Computed values

| crystal | space group | system | method | remark | highest zone-center phonon frequency [cm⁻¹] | measured |
|---|---|---|---|---|---|---|
| cubic perovskite PbMoO3 | Pm-3m | at 4 GPa | GGA-PBEsol | without LO-TO splitting | 615 | - |
| InI | - | nanosheet | GGA-PBE | without LO-TO splitting | 101 | - |
| HfTiV2O8 | P2 | - | PET-OMat-S (machine-learned potential) | without LO-TO splitting | 758 | - |
| ordered Sn0.5Ge0.25Si0.25 | P-4m2, #115 | P = 3 GPa | GFN1-xTB (tight binding) | without LO-TO splitting | 364 | - |
| WVS4 | - | sheet, +2.4% biaxial strain in its plane | SevenNet-0 (machine-learned potential) | without LO-TO splitting | 382 | - |
| cubic BaTiO3 | Pm-3m, #221 | shear strain of +2.25% between the [110] and [001] directions | PET-OMAD-S (machine-learned potential) | without LO-TO splitting | 463 | unstrained BaTiO3 (P4mm): highest zone-centre phonon 515 cm⁻¹ (single crystal, Raman) |
| ordered PbSe0.5S0.5 | P-4m2, #115 | - | MACE-MPA-0 (machine-learned potential) | without LO-TO splitting | 195 | - |
| RbTlTe | Pnma | - | PET-MAD-S 1.6 (machine-learned potential) | without LO-TO splitting | 117 | - |
| ordered PbZr0.5Ti0.5O3 | P4/mmm, #123 | - | GGA-PBE | without LO-TO splitting | 708 | - |
| MoS2 | - | nanosheet | SevenNet-l3i5 (machine-learned potential) | without LO-TO splitting | 468 | - |
| LiBaBi | P-6m2 | - | GGA-PBEsol | without LO-TO splitting | 334 | - |
| FeNiGe2O6 | R-3 | - | MACE-MPA-0 (machine-learned potential) | not the ground state; without LO-TO splitting | 611 | - |
| Al3AsSb2 | P3m1, #156 | shear strain of +4.5% between the [0001] and [1-100] directions | GGA-PBEsol | without LO-TO splitting | 353 | - |
| YRu2Si2 | I4/mmm | - | SevenNet-0 (machine-learned potential) | without LO-TO splitting | 366 | - |
| MgSnN2 | P3m1, #156 | - | MACE-MPA-0 (machine-learned potential) | without LO-TO splitting | 631 | - |
| WMoN2 | P-6m2 | -2% biaxial strain in the (0001) plane | PET-MAD-S 1.6 (machine-learned potential) | without LO-TO splitting | 488 | - |
| WSSe | - | sheet, +1% uniaxial strain in its plane, at right angles to a shortest lattice vector | PET-OMat-S (machine-learned potential) | without LO-TO splitting | 395 | - |
| Zr3Si3Sb8 | P-6, #174 | - | PET-OMAD-S (machine-learned potential) | without LO-TO splitting | 274 | - |
| Mg3CdZn2O6 | P3m1 | - | SevenNet-l3i5 (machine-learned potential) | without LO-TO splitting | 587 | - |
| SnHf2N4 | Imma, #74 | - | PET-MAD-S 1.6 (machine-learned potential) | without LO-TO splitting | 822 | - |
| TiC | Fm-3m, #225 | in the unit cell of HfC | PET-OMat-S (machine-learned potential) | without LO-TO splitting | 279 | - |
| C | R-3 | - | GGA-PBEsol | without LO-TO splitting | 1253 | C (diamond, Fd-3m): highest zone-centre phonon 1332 cm⁻¹ (single crystal, T2g, Raman) |
| K2SbNbO6 | P4/mmm | - | GGA-PBEsol | without LO-TO splitting | 791 | - |
| HfNiSi | F-43m | at 8 GPa | r²SCAN | without LO-TO splitting | 333 | - |
| ZrN | P6_3/mmc, #194 | -0.5% axial strain in the [0001] direction | SevenNet-0 (machine-learned potential) | without LO-TO splitting | 381 | - |
| B2PN | - | sheet, -1.5% biaxial strain in its plane | GFN1-xTB (tight binding) | without LO-TO splitting | 1258 | - |
| In2NP | Pmc2_1, #26 | under uniaxial strain of +2% in the [100] direction, other dimensions fixed | GGA-PBEsol | without LO-TO splitting | 503 | - |
| Y2Co2AlAs | P4mm, #99 | - | PET-OMat-S (machine-learned potential) | without LO-TO splitting | 335 | - |
| Ru3Rh | Pm-3m, #221 | ε_biax = +2% in the (110) plane | GGA-PBEsol | without LO-TO splitting | 197 | - |
| HgZn2SeTe2 | P3m1, #156 | - | Stillinger-Weber (force field) | without LO-TO splitting | 293 | - |
| Si2N2O | Cmc21 | - | r²SCAN | without LO-TO splitting | 1082 | - |
| AgCuNiIn | F-43m | - | GGA-PBEsol | without LO-TO splitting | 205 | - |